Within PBE+D3(BJ), a neutral V vacancy in VSe2 [P-3m1] (under +1.5% of biaxial strain in the (0001) plane, 24-atom cell) is found to have a mean outward shift of the defect site's first shell of neighbours of -0.071 Å and a largest shift of a host atom of 0.087 Å.

The (11-20) surface plane of GaAlSb2 [R3m] (6.6 Å slab) was studied in PET-OMat-S+D3(BJ) (machine-learned potential), where its surface energy equals 0.72 J/m².

Within LDA, TaNb3C2N2 [Pmm2] is found to have a density of states within about 0.4 eV of the Fermi level of 0.539 states/eV per atom.

Si substituting for B (site 1 of 3) in B3Al4NAs6 [Cm] (1 in 9) was studied in PET-OMAD-S (machine-learned potential), where its substitution energy equals -0.14 eV.

Within MACE-MPA-0 (machine-learned potential), the (100) surface plane of AgSi4 [Fmmm] (7.4 Å slab) is found to have a surface energy of 0.30 J/m².

orthorhombic MnP was studied in r2SCAN, where its density of states within about 0.2 eV of the Fermi level equals 0.454 states/eV per atom, its spin polarisation near the Fermi level equals -38.70 % and its largest spin moment on one atom equals 1.824 μB. In the lab, it shows an ordered moment of 1.3 μB (for Mn).

The (110) surface plane of NbO2 [I4_1/a] (10.3 Å slab) was studied in PBE, where its mean distance to the nearest neighbour equals 1.947 Å, its distance between the film's outermost nuclei equals 9.583 Å and its shortest distance between two atoms equals 1.845 Å.

Within PBEsol, Li2Sc2TeSe3 [R3m] is found to have a density of 3.574 g/cm³, a mean distance to the nearest neighbour of 2.567 Å, a lattice constant a of 4.332 Å, a lattice constant c of 40.16 Å, a mean distance from Te to its 4 nearest neighbours of 2.641 Å and a mean distance from Se to its 4 nearest neighbours of 2.599 Å.